First-principles data

Compound, Symmetry, Case, measured, Method, Remark, Result
barium zirconate, Imma, "substitutional Pb impurity at the Ba site, substituted fraction x = 1/8", "undoped BaZrO3 (cubic perovskite, Pm-3m): band gap = 4.8 eV (powder, UV-visible spectroscopy)", optB86b-vdW, -, computed maximum gap around the Fermi energy 3.427 eV; computed E_gap (HOMO-LUMO) 3.427 eV
BeCdGe2P4, I-4, "substitutional Cu impurity at the Cd site, substituted fraction x = 1/5", -, LDA, -, computed maximum gap around the Fermi energy 0.825 eV; computed E_gap (HOMO-LUMO) 0.000 eV
Cu2Te2O5Cl2, P-4, -, -, r²SCAN+D4, not the ground state, computed maximum gap around the Fermi energy 1.131 eV; computed E_gap (HOMO-LUMO) 1.119 eV
BH3S, Pmc2_1, -, -, LAK, -, computed maximum gap around the Fermi energy 5.178 eV; computed E_gap (HOMO-LUMO) 5.178 eV
zinc blende indium arsenide, -, "substitutional P impurity at the In site, substituted fraction x = 1/16", "undoped InAs (cubic, F-43m): band gap = 0.35 eV (293 K)", HSE06, -, computed maximum gap around the Fermi energy 0.551 eV; computed E_gap (HOMO-LUMO) 0.551 eV
ordered Sr0.75Ca0.25S, P4/mmm, "substitutional P impurity at the S site (next to 6 Sr), substituted fraction x = 1/16", -, HSE06, "doubtful: the run may have ended in a false, metastable or unconverged electronic or spin state", computed maximum gap around the Fermi energy 2.235 eV; computed E_gap (HOMO-LUMO) 0.000 eV
ordered Mg2Sn0.5Si0.5O4, P3m1, "neutral O-site vacancy (site 3 of 4), 42-atom supercell", -, HISS, -, computed maximum gap around the Fermi energy 3.705 eV; computed E_gap (HOMO-LUMO) 3.705 eV
Sb4STe5, -, "neutral Te vacancy (site 5 of 5) in a sheet, 20-atom cell", -, HISS, -, computed maximum gap around the Fermi energy 0.468 eV; computed E_gap (HOMO-LUMO) 0.468 eV
ordered ZnS0.25Se0.25Te0.5, R3m, "neutral antisite S on the Te sublattice (site 1 of 2), 32-atom supercell", -, DD-PBE0, -, computed maximum gap around the Fermi energy 1.299 eV; computed E_gap (HOMO-LUMO) 1.299 eV
sodium ferrite, Pc, -, "NaFeO2 (β, Pna21): ordered moment = 4.2 μB (for Fe, 290 K)", HSE12s, -, computed maximum gap around the Fermi energy 5.114 eV; computed E_gap (HOMO-LUMO) 5.114 eV; maximum local spin moment 4.039 Bohr magnetons
Te3Se8IO3, P1, pair in the middle configuration, -, PBE0, -, computed maximum gap around the Fermi energy 2.313 eV; computed E_gap (HOMO-LUMO) 2.313 eV
La2ZrO5, Cmcm, "Ca substituting for La, 1 in 8", -, HISS, doubtful, computed maximum gap around the Fermi energy 3.151 eV
HgGa2S2Se2, P1, "neutral Hg-site vacancy, 35-atom supercell", -, LDA, -, computed maximum gap around the Fermi energy 0.989 eV; computed E_gap (HOMO-LUMO) 0.989 eV
InAl2As3, Pmn2_1, "substitutional Ga impurity at the In site, substituted fraction x = 1/4", -, PBEsol, -, computed maximum gap around the Fermi energy 0.887 eV; computed E_gap (HOMO-LUMO) 0.887 eV
CaCdC2O6, R-3, -, -, DD-RSH-CAM, -, computed maximum gap around the Fermi energy 8.150 eV; computed E_gap (HOMO-LUMO) 8.150 eV
ordered In0.5Ga0.375Al0.125N, Cmm2, -, -, r²SCAN+D3(BJ), -, computed maximum gap around the Fermi energy 1.002 eV; computed E_gap (HOMO-LUMO) 1.002 eV
Lu2ScAlO6, C2/m, "neutral antisite Al on the Sc sublattice, 40-atom supercell", -, HSE06, -, computed maximum gap around the Fermi energy 5.605 eV; computed E_gap (HOMO-LUMO) 5.605 eV
magnesium metagermanate ilmenite, -, "substitutional In impurity at the Mg site, substituted fraction x = 1/8", "undoped MgGeO3 (Pbca): optical gap = 5.68 eV (polycrystal, 295 K, diffuse reflectance)", HSE06, -, computed maximum gap around the Fermi energy 4.921 eV; computed E_gap (HOMO-LUMO) 0.000 eV
Cs3RbCd2Pb2, Pm, "neutral Pb vacancy (site 2 of 2), 32-atom cell", -, PBEsol, -, computed maximum gap around the Fermi energy 0.283 eV; computed E_gap (HOMO-LUMO) 0.000 eV
SrV3O7, Pmmn, -, -, HSE06, -, computed maximum gap around the Fermi energy 3.551 eV; computed E_gap (HOMO-LUMO) 3.551 eV; maximum local spin moment 0.788 Bohr magnetons
LiSr3TaO6, R-3c, -, -, HSE06, -, computed maximum gap around the Fermi energy 5.422 eV; computed E_gap (HOMO-LUMO) 5.422 eV
GaAl3N4, I-42m, -, "GaAl3N4 (alloy, P63mc): band gap = 5.2 eV (film, doped, 295 K, photoluminescence)", LDA, -, computed maximum gap around the Fermi energy 3.341 eV; computed E_gap (HOMO-LUMO) 3.341 eV
Cd3ZnSTe3, Amm2, -, -, r2SCAN, -, computed maximum gap around the Fermi energy 0.421 eV; computed E_gap (HOMO-LUMO) 0.421 eV
ordered Sn0.5Ge0.5S0.125Se0.875, Pm, "neutral Se-site vacancy (site 4 of 5), 32-atom supercell", -, rVV10, -, computed maximum gap around the Fermi energy 0.332 eV; computed E_gap (HOMO-LUMO) 0.332 eV